| Formula | Symmetry | experiment | Method | Result |
|---|---|---|---|---|
| HoPt4Sb | F-43m | - | DFT-r2SCAN | formation energy -0.70 eV/atom |
| NaLi4NbO5 | P-1 | - | DFT-r2SCAN | capacity for Li of the first step of oxidation 80 mAh/g; capacity for Li of the first step of reduction 360 mAh/g |
| Li2BeF4 | Pbam | Li2BeF4 (R-3): formation enthalpy -544.25 kcal/mol (298 K) | DFT-r2SCAN | formation energy -3.19 eV/atom |
| Ba2ScVO6 | Fm-3m | - | G0W0 from r2SCAN | calculated excess of the least direct gap over the band gap by G0W0, before the exciton 0.06 eV |
| NaCoMoCl6 | P312 | - | r2SCAN+U | calculated least direct gap 2.89 eV |
| MnTe2 | Pa-3 | ordered moment 4.28 μB (for Mn, 4 K, neutron diffraction) | DFT-PBE | largest atomic moment 3.22 μB; magnetisation 0.00 T; size of the spin polarisation at Fermi level 0.0 %; lead of parallel spins over the best other order -13 meV per magnetic atom |
| MnScAlO4 | R3m | - | r2SCAN+U | formation energy -3.16 eV/atom |
| ZrTiH4 | P4/mmm | - | DFT-r2SCAN | volume 8.2 Å³/atom |
| MnFeF5 | Cc | - | r2SCAN+U | density 4.09 g/cm³; energy above competing phases 41 meV/atom |
| Hg2InGa3Te8 | C2 | - | r2SCAN+rVV10 | net magnetic moment 0.00 μB/atom |
| Tm2Mn2O7 | Fd-3m | - | r2SCAN+U | density 7.88 g/cm³; energy above competing phases -59 meV/atom |
| Mg3Zr5Rh2Cd2 | F-43m | - | DFT-r2SCAN | formation energy -0.37 eV/atom |